DFT results

Task: estimate the r2SCAN result for ZnCu2SiS4 (Pmn21).
Answer: average volume per atom 17.9 Å^3/atom
When it is measured, the volume is 18.26 Å³/atom (296 K, diffraction).

Q: What does PBEsol give for CoWF₆ (R3̄)?
A: The average volume per atom is 13.7 Å^3/atom.

Task: estimate the PBEsol result for Sr₄SbBiO (I4mm).
Answer: average volume per atom 30.4 Å^3/atom

Task: estimate the PET-OMat-S (machine-learned potential) result for HgZn₅S₄Se₂ (P3m1).
Answer: average volume per atom 22.4 Å^3/atom

Q: What does HSE06 give for InGa₅Bi₆ (P3m1)?
A: The average volume per atom is 33.1 Å^3/atom.

Q: What does N12 give for MgGaAlSe₂STe (P1)?
A: The average volume per atom is 25.8 Å^3/atom.

Q: What does AM05 give for Ti₆ZnTe₂ (P6̄2m)?
A: The average volume per atom is 17.4 Å^3/atom.

Task: estimate the PBEsol result for MgZn₃O₄ (P3m1) (ε_[0001] = +2.25%, uniaxial).
Answer: average volume per atom 11.9 Å^3/atom

Q: What does SevenNet-0 (machine-learned potential) give for Ca₅MgSSe₅ (Cm)?
A: The average volume per atom is 25.0 Å^3/atom.

Q: What does PET-OMat-S (machine-learned potential) give for InSnSb (F-43m)?
A: The average volume per atom is 33.7 Å^3/atom.

Q: What does PBEsol give for CdZn2S3 (P3m1) (+2.4% biaxial strain in the (11-20) plane)?
A: The average volume per atom is 21.6 Å^3/atom.

Task: estimate the r2SCAN+D3(BJ) result for Ag2Pd3Sn2 (R3m).
Answer: average volume per atom 18.0 Å^3/atom

Task: estimate the PET-OMat-S (machine-learned potential) result for NiAlPSe (R3m).
Answer: average volume per atom 19.8 Å^3/atom

Task: estimate the GFN1-xTB (tight binding) result for 2H-Ge (initially hexagonal diamond).
Answer: average volume per atom 24.3 Å^3/atom
As measured, Ge (Fd-3m) has a volume of 22.63 Å³/atom (298 K, diffraction).

Q: What does EAM (force field) give for TaW₂Mo (Imm2)?
A: The average volume per atom is 16.3 Å^3/atom.

Task: estimate the LDA result for Cd₂ZnSeTe₂ (I4̄m2).
Answer: average volume per atom 28.9 Å^3/atom

Task: estimate the HSE06 result for zircon-type LuVO₄.
Answer: average volume per atom 12.8 Å^3/atom
When LuVO4 (I41/amd) is measured, the volume is 12.80 Å³/atom (298 K, diffraction).

Q: What does SevenNet-0 (machine-learned potential) give for Mn₂CSb (P6₃/mmc) (remark: doubtful: it relaxed to a cell whose proportions differ from the given one's by over 8%)?
A: The average volume per atom is 12.1 Å^3/atom.

Q: What does SevenNet-l3i5 (machine-learned potential) give for TiF₃ (Pm3̄m)?
A: The average volume per atom is 15.4 Å^3/atom.
Experiment gives TiF3 (R-3c) a volume of 14.53 Å³/atom (diffraction).

Q: What does PBEsol give for CaYRu2Si2 (P4mm)?
A: The average volume per atom is 19.1 Å^3/atom.

Task: estimate the r2SCAN result for Ni₄Zn₃Al (I4/mmm) (under 2.5 GPa).
Answer: average volume per atom 11.4 Å^3/atom

Q: What does LDA give for MnIn (P4/mmm)?
A: The average volume per atom is 15.5 Å^3/atom.

Q: What does MS-B86bl give for BeO (I4/m)?
A: The average volume per atom is 8.2 Å^3/atom.
Experimentally, BeO (P63mc) has a volume of 6.90 Å³/atom (diffraction).

Task: estimate the AM05 result for CaMgO₂ (P4/nmm).
Answer: average volume per atom 12.7 Å^3/atom

Q: What does MACE-MPA-0 (machine-learned potential) give for In2Ga2Al2SbAs5 (P1)?
A: The average volume per atom is 26.4 Å^3/atom.

Task: estimate the EAM (force field) result for TiNiCuAl (F4̄3m) ((001) in-plane biaxial strain of -1%).
Answer: average volume per atom 14.2 Å^3/atom

Q: What does PBEsol give for YAgGe (P6₃mc)?
A: The average volume per atom is 20.4 Å^3/atom.

Q: What does SevenNet-0 (machine-learned potential) give for Ge₄SSe₂Te (P2/m)?
A: The average volume per atom is 23.5 Å^3/atom.

Task: estimate the SevenNet-0 (machine-learned potential) result for Nb₃Ru₄Cu (I4/mmm).
Answer: average volume per atom 15.4 Å^3/atom

Task: estimate the LDA result for 3R-MoTe₂.
Answer: average volume per atom 24.2 Å^3/atom
In the lab, MoTe2 (P63/mmc) shows a volume of 24.96 Å³/atom (diffraction).

Q: What does MACE-MPA-0 (machine-learned potential) give for Hf₃TiIr₄ (Imm2) ((100) in-plane biaxial strain of -0.5%)?
A: The average volume per atom is 16.8 Å^3/atom.

Q: What does PBEsol give for MgBe3O4 (P63mc)?
A: The average volume per atom is 8.0 Å^3/atom.